* rhombohedral ZrMoN2 (R-3m, rhombohedral): PET-OMAD-S (machine-learned potential) shear modulus (Hill average) 83.36 GPa, Young's modulus (Hill average) 227.7 GPa, elastic constant C11 386.9 GPa, elastic constant C12 265.0 GPa, elastic constant C13 207.6 GPa, elastic constant C33 405.3 GPa
* trigonal In3NPAs (P3m1, trigonal): PET-OMat-S (machine-learned potential) elastic constant C44 24.39 GPa
* monoclinic ordered GeS0.25Se0.75 (Pm, monoclinic), 6 GPa: rev-vdW-DF2 volume 20.1 Å³ per atom
* SbBN2 (P3m1): DFT (PBEsol) energy of formation 0.26 eV per atom
* trigonal ordered WS1.5Se0.5 (P3m1, trigonal): HSE06@PBE calculated band gap 1.27 eV
* monoclinic ordered W0.5Mo0.5S2 (Pm, monoclinic), +1% (001) biaxial strain: GFN1-xTB (tight binding) calculated band gap 1.26 eV [observed: unstrained W0.5Mo0.5S2 (alloy, P63/mmc): band gap 1.4 eV (photoluminescence at ambient conditions)]
* orthorhombic TiSi (Cmmm, orthorhombic), +1.5% (001) biaxial strain: DFT (PBEsol) density of states within about 0.2 eV of the Fermi level 0.565 states/eV per atom, energy relative to the unstrained cell 4.441 meV/atom, mean in-plane stress, positive in tension 3.015 GPa
* rhombohedral TlBiS2 (R-3m, rhombohedral), -0.75% (0001) biaxial strain: DFT (PBE) strain normal to the (0001) plane 0.720 %
* cubic perovskite KNiF3 (Pm-3m), +3% biaxial strain in the (001) plane, other dimensions held: HSE06 hybrid DFT net moment 0.00 μB per atom
* ilmenite TiFeO3, ε_[0001] = -1%, uniaxial: PBE+U largest spin moment on one atom 3.592 μB [observed: unstrained TiFeO3 (R-3): ordered moment 4 μB (for Fe, approximate, neutron diffraction)]
* CuPt-ordered InGaAs2 (R3m), +2.4% biaxial strain in the (0001) plane, other dimensions held: PET-OMat-S (machine-learned potential) lowest optical phonon at the zone centre (negative if imaginary) 46.72 cm⁻¹
* tetragonal Nb3GeO8 (P4/mmm, tetragonal): r2SCAN meta-GGA bulk modulus 180 GPa
* tetragonal Ca2CuO2Cl2 (I4/mmm, tetragonal): DFT (PBEsol) volume 15.7 Å³ per atom [observed: volume 15.99 Å³/atom (diffraction)]
* marcasite-type RuAs2 (Pnnm): r2SCAN meta-GGA hole mass (harmonic mean over directions) 0.293 m_e
* orthorhombic ordered Hf1.5Zr0.5N (Amm2, orthorhombic), 20 GPa: AM05 density of states within about 0.2 eV of the Fermi level 0.427 states/eV per atom
* rock-salt SnTe (Fm-3m, cubic), 6 GPa: r2SCAN meta-GGA calculated band gap 0.00 eV [observed: SnTe (Fm-3m) at ambient pressure: band gap 0.2 eV]
* rhombohedral YInGa2O6 (R3, rhombohedral): DFT (PBE) mean electron mass 0.27 electron masses
* SnSi5C4Ge2 (P3m1): DFT (PBE) (remark: doubtful: it includes the strain energy of another functional's geometry) energy of formation 0.37 eV per atom
* Ca3SnI8 (P3m1), +1% biaxial strain in the (0001) plane: rev-vdW-DF2 energy relative to the unstrained cell 0.749 meV/atom, mean in-plane stress, positive in tension 0.310 GPa
* TiGe2O6 (C2), -3% biaxial strain in the (010) plane, other dimensions held: DFT (PBE) mean distance to the nearest neighbour 1.765 Å, shortest distance from Ge to its first shell of neighbours 1.750 Å, longest distance from Ge to its first shell of neighbours 1.772 Å
* Al4Sb3P (P-43m), +3% uniaxial strain along [111]: WC volume 27.7 Å³ per atom
* cubic NbSTe (F-43m, cubic): DFT (PBE) density 5.526 g/cm³, mean distance to the nearest neighbour 2.598 Å, lattice constant a 10.67 Å, mean distance from the Nb site to its 3 nearest neighbours 2.430 Å
* tetragonal RbInZr2O6 (I-42m, tetragonal), 2 GPa: DFT-LDA volume 12.7 Å³ per atom
* tetragonal AgTl (P4/mmm, tetragonal), in the unit cell of AgCd: DFT-LDA elastic constant C33 193.5 GPa, elastic constant C44 25.88 GPa, Poisson's ratio (Hill average) 0.463, longitudinal speed of sound in a polycrystal 3.471 km/s, transverse speed of sound in a polycrystal 0.915 km/s, elastic Debye temperature 120.0 K
* monoclinic GeSi2N4 (Pm, monoclinic), +1% (001) biaxial strain: DFT (PBE) lattice constant a 7.863 Å, lattice constant b 3.014 Å, lattice constant c 7.792 Å, density 3.842 g/cm³, mean distance to the nearest neighbour 1.762 Å, shortest distance from Si to its first shell of neighbours 1.733 Å
* Zn2SSe (P-4m2): DFT-LDA volume 19.9 Å³ per atom
* orthorhombic V2O5 (Cmmm, orthorhombic), in the unit cell of Ta2O5: DFT (PBE) lowest optical phonon at the zone centre (negative if imaginary) -660.3 cm⁻¹
* hexagonal TaN (P6_3/mmc, hexagonal): PET-OMAD-S (machine-learned potential) volume 10.6 Å³ per atom [observed: volume 9.89 Å³/atom (diffraction)]
* akimotoite (MgSiO3) (R-3), +3% biaxial strain in the (0001) plane: r2SCAN meta-GGA lattice constant a 4.872 Å, lattice constant c 13.37 Å, density 3.639 g/cm³, mean distance to the nearest neighbour 1.842 Å, shortest distance from Mg to its first shell of neighbours 2.028 Å, longest distance from Mg to its first shell of neighbours 2.193 Å [observed: unstrained MgSiO3 (akimotoite, R-3): density 3.8 g/cm³; unstrained MgSiO3 (ilmenite, R-3): a = 4.722, c = 13.56 Å (hexagonal setting, powder X-ray diffraction)]
* trigonal AuScSe2 (P3m1, trigonal): DFT (PBEsol) volume 24.6 Å³ per atom
* hexagonal La2AgCuSi2 (P-6m2, hexagonal), ε_[0001] = +0.8%, uniaxial: DFT (PBEsol) calculated band gap 0.00 eV
* rhombohedral In2GaAlP4 (R3m, rhombohedral): DFT (PBE) volume 23.6 Å³ per atom